Calculations on Ti2TaNbGe2 (P-4m2) (on the lattice of Sc2TaNbGe2) with DFT-HSE06 yield a computed Eg of 0.00 eV. With DFT-HSE06, we obtain for MnRu2Ga (R-3m) a computed Eg of 0.00 eV. With DD-RSH-CAM, we obtain for CdZn3S4 (P-43m, #215) a computed Eg of 3.57 eV. When Cd0.25Zn0.75S (alloy, P63mc) is measured, the band gap is 3.2 eV (film, optical absorption). Calculations on GaAu3La2 (Pmm2, #25) (lattice fixed to that of Sr2Au3Ga) with DFT-PBEsol yield a computed Eg of 0.00 eV. With rMS-RPBEl, we obtain for Zr4PtAg (P4/mmm) a computed Eg of 0.00 eV. With GW (G0W0@PBEsol), we obtain for Nowotny–Juza lithium zinc nitride a computed Eg of 1.48 eV. When LiZnN (F-43m) is measured, the band gap is 1.98 eV (photoacoustic spectroscopy). With GW (G0W0@HSE06), we obtain for AgLi3Cl4 (R3m, #160) a computed Eg of 5.54 eV. With DFT-HSE06, we obtain for YLuZrP3 (Cmcm) a computed Eg of 0.00 eV. With DFT-HSE06, we obtain for CdMgSTe (R3m, #160) (biaxially strained by -1% in the (0001) plane) a computed Eg of 1.52 eV. Calculations on Sn2Ge2SeTe3 (R3m, #160) with rVV10 yield a computed Eg of 0.47 eV. With DFT-r2SCAN, we obtain for Zn4InGaO7 (P63/mmc) a computed Eg of 1.54 eV. Measurements on Zn4InGaO7 (amorphous) find an optical gap of 2.85 eV (298 K, nominal target composition, film Zn content differs, Tauc plot). Calculations on PtCo3Mg4Sb4 (P-43m, #215) with DFT-HSE06 yield a computed Eg of 0.00 eV. With DFT-HSE06, we obtain for CaBa2Cl6 (P-62m, #189) (lattice fixed to that of Ba2SrCl6) a computed Eg of 5.65 eV. Calculations on 3R-molybdenum diselenide with GLLB-SC yield a computed Eg of 1.47 eV. In the lab, MoSe2 (3-layer polytype, R3m) shows an optical gap of 1.4 eV (nanostructure, 2 layers, 4 K, photoluminescence). With DFT-HSE06, we obtain for In2GaAs2Bi (Cm, #8) a computed Eg of 0.00 eV. Calculations on KNaSe6At2 (R3) with PBE0 yield a computed Eg of 2.62 eV. Calculations on BaP3 (P21/c) with DFT-HSE06 yield a computed Eg of 2.12 eV. Calculations on AlCo7 (Fm-3m, #225) (uniaxial strain ε = +1.5% along [001]) with DFT-HSE06 yield a computed Eg of 0.00 eV. Calculations on AuCuY10 (I4/mmm, #139) (lattice fixed to that of La10CuAu) with DFT-HSE06 yield a computed Eg of 0.00 eV. Calculations on NiCaSiGe2 (I4mm, #107) with PBEsol+DMFT yield a computed Eg of 0.00 eV. With DFT-HSE06, we obtain for Al3PtTa2 (P63/mmc, #194) a computed Eg of 0.00 eV. With DD-RSH-CAM, we obtain for BiLi2KS4 (I-42m, #121) a computed Eg of 2.72 eV. Calculations on AlAcTe2 (P21/m, #11) with DFT-PBEsol yield a computed Eg of 0.75 eV. With DFT-HSE06, we obtain for TaCeSbO (P4/nmm, #129) a computed Eg of 0.00 eV. With DFT-HSE06, we obtain for anatase titania (I41/amd, #141) (uniaxial strain ε = +0.8% along [001]) a computed Eg of 3.74 eV. In the lab, unstrained TiO2 (anatase, I41/amd) shows a band gap of 3.23 eV. With DD-PBE0, we obtain for TlCdSbCl6 (P312) a computed Eg of 4.72 eV. With DFT-HSE06, we obtain for CdPt2Ca2 (Immm, #71) a computed Eg of 0.00 eV. Calculations on AgYSe2 (P212121, #19) with DFT-r2SCAN yield a computed Eg of 1.58 eV. Calculations on Sr2IrH5 (I4mm) (+3.6% uniaxial strain along [001]) with rSCAN yield a computed Eg of 0.85 eV. Calculations on Bi3GaAl2Rb3H3 (R3, #146) with DFT-HSE06 yield a computed Eg of 0.88 eV. With HSEsol+SOC, we obtain for AlAu2CaS4 (I-42m, #121) a computed Eg of 0.00 eV. Calculations on N2Te3O2 (C2/c, #15) with HSE06+D3(BJ) yield a computed Eg of 0.00 eV.